Experimentally, BiNaO2 (C2/c) has a volume of 15.60 Å³/atom (diffraction). GGA-PBE predicts that BiNaO2 (C2/m) has a volume of 18.1 Å³/atom.
MACE-MPA-0 (machine-learned potential) predicts that C3NbTaV (P3m1) has a bulk modulus of 317 GPa.
MACE-MPA-0 (machine-learned potential) predicts that Al2C3Ti5 MAX phase has a volume of 13.2 Å³/atom.
GW (G0W0@PBE) gives BiI2S2Sb (Pmn2_1) (+1.5% [100] uniaxial strain) a calculated smallest direct gap of 2.267 eV.
PET-OMat-S (machine-learned potential) predicts that Co3NiSi8 (Pmmm) (+1.5% [100] uniaxial strain) has a volume of 12.9 Å³/atom.
GGA-PBEsol gives a two-dimensional structure of InSe a lattice constant a of 3.997 Å, a mean distance to the nearest neighbour of 2.642 Å and a height between the outermost atoms of 5.345 Å.
r²SCAN gives SiTeZr (P4/nmm) (using the ZrGeTe cell parameters) a density of states within about 0.2 eV of the Fermi level of 0.205 states/eV per atom.
As measured, SiO2 (P41212) has a volume of 14.36 Å³/atom (301 K, diffraction). GGA-PBEsol gives α-cristobalite SiO2 (P41212) a volume of 14.9 Å³/atom.
r²SCAN predicts that CuIn (R-3m) has a volume of 17.8 Å³/atom.
LDA gives CdHgSSe (P3m1) (-1% biaxial strain in the (0001) plane) an energy relative to the unstrained cell of 1.560 meV/atom and a mean in-plane stress, positive in tension of -0.944 GPa.
GGA-PBE gives CrNbO4 (Cmmm) (using the VNbO4 cell parameters) a net magnetic moment of 0.50 μB/atom.
GGA-PBEsol predicts that GaN4Y3 (P3m1) has a volume of 16.0 Å³/atom.
r²SCAN gives In2GeGa2Te5 (R3m) (-1.5% biaxial strain in the (0001) plane) a density of states within about 0.2 eV of the Fermi level of 0.420 states/eV per atom.
r²SCAN gives BaO6Sb2 (P-31m) (-1.2% isotropic strain within the (0001) plane) (remark: without LO-TO splitting) a highest zone-center phonon frequency of 675 cm-1.
WC gives CsCl-type LiAu (Pm-3m) (remark: doubtful) a mean Fermi velocity of 11.13 10⁵ m/s.
PET-OMAD-S (machine-learned potential) gives Hg3Mg2S8Zn3 (P3m1) an elastic constant C44 of 16.65 GPa, a Poisson's ratio (Hill average) of 0.360, a longitudinal speed of sound in a polycrystal of 4.123 km/s, a transverse speed of sound in a polycrystal of 1.928 km/s and an elastic Debye temperature of 229.7 K.
HSE gives O6RbV2Y (P4/mmm) a largest spin moment on one atom of 0.889 μB.
PW91 gives Sr2ZrHfO6 (P4mm) a calculated smallest direct gap of 3.753 eV.
PET-OMat-S (machine-learned potential) predicts that ordered W0.5Mo0.5O3 (P4cc) (remark: without LO-TO splitting) has a highest zone-center phonon frequency of 977 cm-1.
GGA-PBEsol predicts that O4ScTa (Pc) (at p = 3 GPa) has a calculated smallest direct gap of 3.142 eV.
As measured, unstrained MnO (Fm-3m) has a volume of 11.02 Å³/atom (diffraction). rigid-ion Morse (force field) gives MnO (R-3m) (-3% isotropic strain within the (0001) plane) a volume of 10.5 Å³/atom.
GGA-PBEsol predicts that greenockite (CdS) has a lowest optical phonon at the zone centre (negative if imaginary) of 37.44 cm⁻¹.
LAK gives SnO (Pmn21) (-3% biaxial strain in the (010) plane) a mean electron effective mass of 0.32 m_e.
GGA-PBE predicts that half-Heusler BiCoZr has a volume of 20.0 Å³/atom.